First-principles data

| Compound | Symmetry | System | Theory | Remark | Result | observed |
|---|---|---|---|---|---|---|
| orthorhombic YSc3In2N6 | Amm2, No. 38 | - | vdW-DF-cx | - | electron effective mass m* 0.38 m₀ | - |
| CoPt2Ni9 | P4/mmm | - | MS-B86bl | - | total magnetic moment per atom 0.74 μB/atom | - |
| rhombohedral silver metavanadate | R-3, No. 148 | - | r2SCANh | - | calculated minimum direct band gap 2.586 eV; 50th-percentile optical transition energy 5.188 eV | - |
| trigonal In3Al3P4As2 | P3m1, No. 156 | - | PET-OMat-S (machine-learned potential) | - | atomic volume 24.4 Å³/atom | - |
| triclinic C16H24B2P2 | P-1, No. 2 | at a pressure of 2 GPa | GLLB-SC | - | electron effective mass m* 2.46 m₀ | - |
| tetragonal K2LiAg3V2O8 | P-4, No. 81 | ε_biax = +2% in the (001) plane, all other strains zero | mBJ | - | calculated band gap 2.38 eV | - |
| monoclinic Li2MnSnS4 | Pc, No. 7 | - | DFT-r2SCAN | - | atomic volume 22.1 Å³/atom | - |
| cubic BaNi4InO7 | F-43m, No. 216 | - | rMS-RPBEl | doubtful: it includes the strain energy of another functional's geometry | formation energy from the elements -1.04 eV/atom | - |
| shcherbinaite (vanadium pentoxide) | - | - | rSCAN | - | calculated minimum direct band gap 2.266 eV | smallest direct gap 2.3 eV (powder, diffuse reflectance) |
| trigonal BaIrPtO6 | P312, No. 149 | - | mTASK | - | total magnetic moment per atom 0.33 μB/atom | - |
| orthorhombic TiNbSi4 | F222, No. 22 | -2.4% uniaxial deformation along [010] | DFT-PBEsol | - | calculated band gap 0.00 eV | - |
| monoclinic NiNb2Se6 | C2/m, No. 12 | - | optPBE-vdW | doubtful: it includes the strain energy of another functional's geometry | formation energy from the elements -0.67 eV/atom | - |
| tetragonal MnGaGe | P4/nmm, No. 129 | biaxial ε_∥ = -2%, (001) plane | DFT-r2SCAN | - | total magnetic moment per atom 0.77 μB/atom | unstrained MnGaGe (P4/nmm): net moment 0.553 μB/atom (at 4.2 K, from the saturation magnetisation) |
| Cd3Zn2Se3Te2 | Cm | -1.5% uniaxial strain along [100] | DFT-r2SCAN | - | atomic volume 28.5 Å³/atom | - |
| rhombohedral Ca2In3GaB4O14 | R3, No. 146 | - | DFT-r2SCAN | - | electron effective mass m* 0.66 m₀ | - |
| NdCuIn3 | I4mm | - | mBEEF | - | density of states within about 0.2 eV of the Fermi energy 1.122 states/eV per atom; spin polarization around the Fermi energy 69.43 %; max. atomic spin moment m_s 3.103 μB | - |
| hexagonal zirconium diselenide | P63mc, No. 186 | - | HSE06+D3(BJ) | - | atomic volume 24.2 Å³/atom | - |
| hexagonal Zr5Ta | P-62m, No. 189 | - | WC | doubtful: it includes the strain energy of another functional's geometry | formation energy from the elements 0.10 eV/atom | - |
| orthorhombic BaAg2MnSe4 | I222, No. 23 | - | DFT-PBEsol | - | ρ 6.172 g/cm3; mean NN distance 2.514 Å; unit cell dimension a 6.342 Å; b 7.530 Å; unit-cell parameter c 8.157 Å; avg. NN distance at the Se site (3 neighbors) 2.571 Å | - |
| InGa2BP4 | R3m | - | PET-OMat-S (machine-learned potential) | - | atomic volume 19.8 Å³/atom | - |
| AlSiSb | P3m1 | -1.5% biaxial strain in the (11-20) plane | DFT-r2SCAN | - | unit cell dimension a 4.149 Å; unit-cell parameter c 10.25 Å; ρ 3.799 g/cm3; mean NN distance 2.520 Å; distance from silicon to the closest atom in its first coordination shell 2.437 Å; distance from silicon to the furthest atom in its first coordination sphere 2.581 Å | - |
| CuW3 | Immm | - | PET-OMAD-S (machine-learned potential) | - | atomic volume 14.8 Å³/atom | - |
| cubic Ti7Te | Fm-3m, No. 225 | - | DFT-PBEsol | - | lowest ω_opt(Γ) (< 0 if imaginary) 92.71 1/cm | - |
| ilmenite-type zinc metatitanate | R-3, No. 148 | ordered R-3 structure with 25% unlike-atom pairs | DFT-PBEsol | - | calculated band gap 3.03 eV | ZnTiO3 (R-3): band gap 3.06 eV |